First-principles data

- rocksalt MgS in Fm-3m, cubic: GGA-PBEsol arithmetic mean of the Voigt and Reuss shear moduli 55.18 GPa, E_Hill 134.3 GPa, relative energy E_rel (reference: P42/mnm structure) -98.59 meV/atom, Poisson's ratio (Voigt–Reuss–Hill average) 0.217, polycrystalline longitudinal sound velocity 7.523 km s⁻¹
- ordered K0.5Li0.5BeSb in P-3m1, trigonal: PET-OMAD-S+D3(BJ) (machine-learned potential) bulk modulus B0 45 GPa
- PtN2O2 in R-3m, +1.5% biaxial strain in the (0001) plane: PBEsol0 calculated E_gap 3.84 eV
- CsSrCO3F in P-6m2, hexagonal, under biaxial strain of -0.75% in the (11-20) plane: PBEsol+D3(BJ) mean atomic volume 16.6 Å^3/atom
- ZrTi4HfN6 in P3m1, trigonal: HSE12 calculated E_gap 0.00 eV
- YCo3B2 in P6/mmm, at 20 GPa: WC calculated E_gap 0.00 eV [experimental value: YCo3B2 (P6/mmm) at ambient pressure: band gap 0 eV (a metal, no gap)]
- Cs4BeSb2 in R-3m, rhombohedral: LAK (remark: doubtful: it includes the strain energy of another functional's geometry) E_form -0.46 eV per atom
- K5AuSb2 in R-3m, rhombohedral: GGA-PBEsol bulk modulus B0 18 GPa
- NbBS in R-3m, rhombohedral: SCAN+rVV10 N(E) within ~0.2 eV of EF 0.187 states/eV per atom
- PtCoO2 in R-3m, -1.5% biaxial strain in the (10-10) plane: HSE (remark: without LO-TO splitting) highest optical phonon frequency at Γ 813 cm^-1 [experimental value: unstrained PtCoO2 (delafossite, R-3m): highest zone-centre phonon 728 cm⁻¹ (A1g, highest of Raman-active modes only, Raman scattering)]
- Fe3Ir in Pm-3n, cubic: SevenNet-0 (machine-learned potential) mean atomic volume 12.7 Å^3/atom
- NbNi3 in Pmmn, orthorhombic, under biaxial strain of +1.6% in the (010) plane: rev-vdW-DF2 mean atomic volume 12.5 Å^3/atom [experimental value: unstrained NbNi3 (Pmmn): volume 12.44 Å³/atom (diffraction)]
- HfGa2Al in I4/mmm, tetragonal: GGA-PBEsol E_form -0.40 eV per atom
- Mg4SeTe3 in R3m, -2.4% biaxial strain in the (0001) plane, other dimensions held: HSE calculated E_gap 2.87 eV
- ZrTiMo2N2 in Pm: GGA-PBEsol softest optical mode frequency at q = 0 (negative if unstable) 142.0 cm^-1, electron-phonon coupling strength λ 0.475, electron MFP at 300 K 4.086 nm
- InGaAlAs3 in C222_1, orthorhombic: GGA-PBEsol mean atomic volume 24.4 Å^3/atom
- CaSO2 in Aea2, orthorhombic: r²SCAN electron effective mass m* 2.37 m_0
- ordered RbNaSe0.5Te0.5 in P4mm, tetragonal: HSE calculated lowest direct bandgap 2.743 eV
- ordered Cd0.5Hg0.5Se0.25Te0.75 in Pmm2, orthorhombic: Stillinger-Weber (force field) softest optical mode frequency at q = 0 (negative if unstable) 43.09 cm^-1
- GeSSe in P21/m: rev-vdW-DF2 E_form -0.22 eV per atom
- GaPTe3Se in P1: GGA-PBEsol highest zone-center phonon frequency of the computed cell 387.4 cm^-1
- CaAlSi in Imma: GGA-PBEsol calculated E_gap 0.00 eV [experimental value: CaAlSi (P-6m2): band gap 0 eV (a metal, no gap)]
- Sc2TiZn3 in Cmmm, orthorhombic: MACE-MPA-0 (machine-learned potential) arithmetic mean of the Voigt and Reuss shear moduli 41.33 GPa, E_Hill 104.0 GPa, Poisson's ratio (Voigt–Reuss–Hill average) 0.258, polycrystalline longitudinal sound velocity 4.879 km s⁻¹, polycrystalline shear wave velocity 2.785 km s⁻¹, θD from elastic constants 356.0 K
- MgPt2Ga in P4/mmm: PET-MAD-S 1.6 (machine-learned potential) mean atomic volume 15.0 Å^3/atom